Calculated properties

Mg6Sc7Ti5S24 (P-3m1) | DFT-r2SCAN | shear modulus 29 GPa | Young's modulus 78 GPa
DyMo2Fe10 (Immm) | DFT-r2SCAN (remark: 4f moments left out) | largest atomic moment 2.94 μB | magnetisation 1.53 T | size of the spin polarisation at Fermi level 33 % | lead of parallel spins over the best other order 114 meV per magnetic atom [experimental value: DyMo2Fe10 (ThMn12 type, I4/mmm): saturation moment per atom 0.338 μB (4.2 K)]
K3Cu2Cl9 (C2/c) | DFT-HSE06 | computed least direct gap 1.70 eV
GaSn2Sb (Pmn2_1) | r²SCAN+rVV10 | density 5.63 g/cm³ | energy above competing phases 23 meV/atom | cohesive energy 3.27 eV/atom | states at Fermi level 0.02 per eV per atom
BeSi2O5 (Ccc2) | DFT-HSE06 | computed least direct gap 8.09 eV
(101) YSbSe surface (P4/nmm) | r²SCAN+D4 | surface energy 0.7 J/m2
Cu5MgO8 (I-4m2) | r²SCAN+U | largest atomic moment 0.99 μB | magnetisation 0.00 T
LiBaNi2Al4O11 (R-3m) | DFT-r2SCAN (remark: the magnetic order is undecided) | magnetic moment 0.1 μB/atom
Cu2TiO3(SeO3) (C2/c) | r²SCAN+rVV10 | density 4.71 g/cm³ | energy above competing phases 36 meV/atom | cohesive energy 4.85 eV/atom
Cu2RhTiO6 (P1) | DFT-r2SCAN | volume 10 Å³/atom
La3B2 (R-3) | DFT-r2SCAN | formation energy -0.1 eV/atom
Cs23Ti12O35 (P1) | r²SCAN+U (remark: the magnetic order is undecided) | largest atomic moment 0.36 μB | magnetisation 0.01 T | lead of parallel spins over the best other order 0.0 meV per magnetic atom
Ni3(PO4)2 (nickel orthophosphate) (R-3m) | r²SCANh | computed band gap 4.2 eV [experimental value: Ni3(PO4)2 (P21/c): band gap 4.74 eV (powder, diffuse reflectance)]
Ti7Co6Cu2Sb8 (Imm2) | DFT-r2SCAN | density 7.34 g/cm³ | energy above competing phases 40 meV/atom | cohesive energy 4.39 eV/atom
Fe2Pt3Si (C2/m) | DFT-r2SCAN | density 14.30 g/cm³ | energy above competing phases 164 meV/atom | cohesive energy 5.52 eV/atom | states at Fermi level 0.46 per eV per atom
(NO2)Zr2(AsO4)F6 (I4_1md) | DFT-r2SCAN | magnetic moment 0.0 μB/atom
YRhZn (Pnma) | DFT-r2SCAN | bulk modulus 110 GPa
CdPd3Te4 (C2/m) | r²SCAN+rVV10 | volume 23 Å³/atom
Nb12CrGa5C6 (P-62m) | DFT-r2SCAN | shear modulus 98 GPa | Young's modulus 249 GPa
Cu3IrO5 (P-1) | DFT-r2SCAN | formation energy -0.7 eV/atom
TiIrP (F-43m) | DFT-HSE06 | computed band gap 1.8 eV
Hf2O3Se (R-3m) | r²SCAN+rVV10 | computed band gap 1.2 eV
(10-10) Fe6Si2B surface (P-62m) | DFT-r2SCAN | surface energy 2.3 J/m2
In2TeSe5 (P1) | r²SCAN+rVV10 | magnetic moment 0.0 μB/atom